{"compound": "CuAl2-type CuIn2", "method": "hybrid DFT (HSE06)", "calculated band-gap energy [eV]": 0.00}
{"compound": "Pt4S2Se5Te", "space_group": "P3m1", "system": "+1.5% biaxial strain in the (0001) plane", "method": "HSE06+D3(BJ)", "calculated band-gap energy [eV]": 0.00}
{"compound": "potassium aluminate (KAlO2)", "space_group": "P63/mmc, no. 194", "method": "B1WC", "calculated band-gap energy [eV]": 6.10}
{"compound": "HfNbW2C4", "space_group": "Cmmm, no. 65", "method": "hybrid DFT (HSE06)", "calculated band-gap energy [eV]": 0.00}
{"compound": "Ta2TiCo9", "space_group": "P-3m1, no. 164", "method": "DFT (r2SCAN)", "calculated band-gap energy [eV]": 0.00}
{"compound": "fluorite calcium fluoride", "system": "biaxially strained by +1% in the (110) plane", "method": "revPBE0", "calculated band-gap energy [eV]": 10.37, "expt.": "unstrained CaF2 (Fm-3m): band gap = 12.0 eV (approximate value)"}
{"compound": "LiYAuAl", "space_group": "F-43m", "method": "HSEsol", "calculated band-gap energy [eV]": 0.44}
{"compound": "LaPd2Al3", "space_group": "P6/mmm", "method": "HSE12s", "calculated band-gap energy [eV]": 0.00, "expt.": "band gap = 0 eV (a metal, no gap)"}